Calculated properties

tetragonal InTe [I4/mcm], (100) surface, 8.6 Å film
functional: HSEsol
electron affinity: 4.49 eV

trigonal selenium [P3₁21], neutral vacancy, +3% biaxial (0001) strain, 27-atom supercell, elemental reference states
functional: PET-OMat-S+D3(BJ) (machine-learned potential)
defect formation energy: 1.18 eV

TiTaAl₄ [P2/m], (100)-oriented surface, 12.1 Å thick film
functional: r²SCAN
work function: 4.15 eV

Y₂HfGeO₇ [Cm], (010)-oriented surface, 13.9 Å thick film
functional: GGA-PBEsol
surface energy: 1.25 J/m²

Sc₂VN₃ [P3̄m1], (101̄0)-oriented surface, 7.9 Å thick film
functional: LDA
density of states within about 0.2 eV of the Fermi level: 0.442 states/eV per atom

pyrite-type palladium diselenide, (100)-oriented surface, 12.4 Å thick film
functional: r²SCAN
density of states within about 0.2 eV of the Fermi level: 0.422 states/eV per atom

GaAl₂Bi₃ [Imm2]
functional: r²SCAN
lattice constant a: 4.520 Å
lattice constant b: 13.50 Å
lattice constant c: 6.331 Å
density: 6.453 g/cm³
mean distance to the nearest neighbour: 2.752 Å
shortest distance between two atoms: 2.750 Å

HfZrN₂I₂ [R3m], isolated sheet, 1L
functional: PBE+D3(BJ)
remark: doubtful
electron affinity: 4.17 eV

Sc₃GaN₄ [I4/mmm], (100)-oriented surface, 11.2 Å thick film
functional: r²SCAN
surface energy: 1.19 J/m²

Fe₂AlB₂ MAB phase, C-for-B substitution, dopant: C, 25%
functional: GGA-PBE
spin polarisation near the Fermi level: -28.89 %
net spin moment of the cell: 5.385 μB
largest spin moment on one atom: 1.399 μB

MnGe [P213], (001) surface, 9.2 Å film
functional: LDA
work function: 4.54 eV

cubic boron arsenide
functional: GGA-PBEsol
volume: 13.6 Å³ per atom
observed: volume = 13.63 Å³/atom (diffraction)

TiNbCoRu [Imma]
functional: GGA-PBEsol
density: 8.783 g/cm³
mean distance to the nearest neighbour: 2.643 Å
lattice constant a: 6.100 Å
lattice constant b: 6.105 Å
lattice constant c: 6.108 Å
mean distance from Ru to its 8 nearest neighbours: 2.643 Å

In₃AlP₃Sb [Pmm2]
functional: r²SCAN
remark: doubtful
hole mass (harmonic mean over directions): 0.181 m_e

tetragonal zirconium oxysulfide [P4/nmm], neutral Li interstitial defect, pure-element reservoirs, 24-atom supercell
functional: r²SCAN
defect formation energy: 1.74 eV

beta-Y2Si2O7 [C2/m], Sb substituting for Si, 1 in 6
functional: vdW-DF-C09
remark: doubtful: it includes the strain energy of another functional's geometry
substitution energy: 6.75 eV

zincblende beryllium selenide
functional: LDA
volume: 16.5 Å³ per atom

InAlPAs [P3m1]
functional: HSE06@PBE
calculated band gap: 1.59 eV

tungsten diarsenide [C2/m], (100)-oriented surface, 8.0 Å thick film
functional: GGA-PBE
surface energy: 1.14 J/m²

Mg₃Zn₅O₈ [Cm], Ag-for-Zn substitution (site 4 of 4), 1 in every 10 substituted
functional: r2SCAN+D3(BJ)
calculated widest gap near the Fermi level: 1.382 eV
calculated gap between filled and empty levels: 0.000 eV

WMo₃Te₈ [Imm2], neutral Mo monovacancy (site 1 of 2), supercell of 24 atoms
functional: r2SCAN+rVV10
calculated gap between filled and empty levels: 0.000 eV

MgNiF4 [Cmmm], (100) surface, 9.9 Å film
functional: GGA-PBE
surface energy: 0.57 J/m²

magnesium telluride [Cmc2₁], As-for-Te substitution, 1-in-16 doping, with +1.5% equibiaxial strain parallel to (101̄0)
functional: GGA-PBE
net spin moment of the cell: 0.997 μB
largest spin moment on one atom: 0.246 μB

InS, sheet
functional: GGA-PBEsol
ionization potential: 6.42 eV